Calculations on ZrSe2Br2 [C2/m] (-2.4% biaxial strain in the (001) plane) with HSE06+D3 yield a mean atomic volume of 27.5 Å^3/atom.

With optB88-vdW, we obtain for NbMo5PtCu [Pmm2] a mean atomic volume of 15.6 Å^3/atom.

With r²SCAN, we obtain for NbMoW10 [P-1] a mean atomic volume of 16.0 Å^3/atom.

Calculations on PbSnSSe [R3m] (+2.4% biaxial strain in the (0001) plane) with PBE0-1/3 yield a mean atomic volume of 27.7 Å^3/atom.

With TM, we obtain for WMn2Pt [P4/mmm] (remark: doubtful) a mean atomic volume of 13.6 Å^3/atom.

Calculations on ilmenite-type MnGeO3 [R-3] with PET-OMat-S (machine-learned potential) yield a mean atomic volume of 10.9 Å^3/atom. In the lab, MnGeO3 (Pbca) shows a volume of 12.07 Å³/atom (diffraction).

Calculations on Cs4Au2PSb [Amm2] with optB88-vdW yield a mean atomic volume of 39.4 Å^3/atom.

With r²SCAN, we obtain for In2AlN3 [P-3m1] (at 3 GPa) a mean atomic volume of 11.0 Å^3/atom.

With rMS-RPBEl, we obtain for ordered Ba0.75Sr0.25 [I4/mmm] a mean atomic volume of 67.6 Å^3/atom.

With rVV10, we obtain for TiSnS3Se [Pm] a mean atomic volume of 22.7 Å^3/atom.

Calculations on Cu2HgSnTe4 [I-42m] with r²SCAN+SOC yield a mean atomic volume of 30.2 Å^3/atom.

Calculations on B2 RhAl [Pm-3m] with LDA yield a mean atomic volume of 12.9 Å^3/atom.

Calculations on ThSi2-type YSi2 (+3% uniaxial strain along [100]) with HISS yield a mean atomic volume of 19.0 Å^3/atom. As measured, unstrained YSi2 (P6/mmm) has a volume of 17.71 Å³/atom (diffraction).

Calculations on BaSr2O3 [Immm] with LDA yield a mean atomic volume of 18.4 Å^3/atom.

Calculations on Sc2InGa3N6 [Pm] with r²SCAN+D3(BJ)-ATM yield a mean atomic volume of 10.5 Å^3/atom.

Calculations on CaSiPAs [I212121] with PET-OMAD-S (machine-learned potential) yield a mean atomic volume of 22.3 Å^3/atom.

Calculations on NaCl-type GaTe with HSE yield a mean atomic volume of 25.1 Å^3/atom. As measured, GaTe (C2/m) has a volume of 29.94 Å³/atom (diffraction).

With GGA-PBEsol, we obtain for Sn8PbGe [P4/m] a mean atomic volume of 26.1 Å^3/atom.

Calculations on Zr4In [I4/m] with MACE-MPA-0 (machine-learned potential) yield a mean atomic volume of 22.5 Å^3/atom.

Calculations on RuPt2Zn [I-4m2] with GGA-PBEsol yield a mean atomic volume of 14.1 Å^3/atom.

Calculations on Co2WSi3 [P-4m2] with GGA-PBEsol yield a mean atomic volume of 13.3 Å^3/atom.

With GGA-PBEsol, we obtain for hexagonal close-packed Ru (+1.5% uniaxial strain along [11-20]) a mean atomic volume of 13.4 Å^3/atom. As measured, unstrained Ru (P63/mmc) has a volume of 13.57 Å³/atom (diffraction).

With HSE12s, we obtain for Ba2Mg2CuAg [Imma] a mean atomic volume of 32.4 Å^3/atom.

Calculations on PtN2 [Pa-3] (+0.8% biaxial strain in the (001) plane) with GGA-PBEsol yield a mean atomic volume of 9.3 Å^3/atom.

With r²SCAN+D3(BJ), we obtain for ClF [P21/c] (at 1.5 GPa) a mean atomic volume of 16.8 Å^3/atom.

Calculations on HfSnO4 [I-4m2] with PET-MAD-S 1.6 (machine-learned potential) yield a mean atomic volume of 13.9 Å^3/atom.

Calculations on YSbO2F2 [P-4m2] with GGA-PBEsol yield a mean atomic volume of 13.4 Å^3/atom.

Calculations on Na2Bi2O2SSe [P4mm] (-1.5% uniaxial strain along [001]) with r²SCAN yield a mean atomic volume of 19.0 Å^3/atom.

Calculations on Ti3Sn [Cmcm] with r²SCAN+rVV10 yield a mean atomic volume of 17.7 Å^3/atom.

With MACE-MPA-0+D3(BJ) (machine-learned potential), we obtain for Ga3BP4 [P-4m2] (+2.25% biaxial strain in the (001) plane) a mean atomic volume of 18.1 Å^3/atom.

Calculations on PbGe8Si3 [P3m1] (at 1 GPa) with LDA yield a mean atomic volume of 22.8 Å^3/atom.

Calculations on ScSCl [P-6m2] with HSE06+D3 yield a mean atomic volume of 26.4 Å^3/atom.